Simulation summary

alpha-CsCl / PBE / optical dielectric constant 2.74 [observed: electronic permittivity 2.62]
cubic AlSb, geometry from r2SCAN plus rVV10 nonlocal correlation / r2SCAN+rVV10 with independent particles and HSE06's gap / optical dielectric constant 10.0 [observed: electronic permittivity 9.88 (cubic)]
C (space group Fd-3m) / PBE0 / optical dielectric constant 5.54 [observed: electronic permittivity 5.7 (diamond, from n squared)]
rock-salt PbTe, geometry from r2SCAN plus rVV10 nonlocal correlation / r2SCAN+rVV10 with independent particles and r2SCAN+rVV10's gap / optical dielectric constant 23.2 [observed: electronic permittivity 33.4 (cubic, 300 K)]
CuPbAsS3 (space group Pmn2_1) / HSEsol / optical dielectric constant 7.98
rhombohedral AlNdO3 / B3LYP / optical dielectric constant 4.02
thenardite (Na2SO4), structure relaxed at the r²SCAN level / PBEsol (remark: on the structure from r²SCAN) / optical dielectric constant 2.28
hübnerite (WMnO4) / PBE0 / optical dielectric constant 4.56 [observed: electronic permittivity 5.48 (monoclinic wolframite-type, single crystal, along b, 10 K, polarized infrared reflectivity)]
orthorhombic HfPbO3 (space group Pbam) / BLYP / optical dielectric constant 5.79
Ba4NaSb3O12 (space group Im-3m) / HSE06 / optical dielectric constant 3.79
CdI2-type CoBr2, structure optimized with r2SCAN+rVV10+U / r2SCAN+U+rVV10 with independent particles and HSE06's gap / optical dielectric constant 4.13
perovskite ScGdO3, geometry from r2SCAN plus rVV10 nonlocal correlation / HSE06 (remark: on the structure from r²SCAN+rVV10) / optical dielectric constant 4.21
KTiO(AsO4) (space group Pna21) / r2SCANh / optical dielectric constant 3.30
wolframite-type MoMgO4 / PBE0 / optical dielectric constant 4.15
green phase CuDy2BaO5 / revPBE+D3 / optical dielectric constant 6.41
paratellurite (TeO2) / revPBE / optical dielectric constant 5.02 [observed: electronic permittivity 5.38 (alpha, tetragonal paratellurite, single crystal, along c, 300 K, FT-IR reflectance)]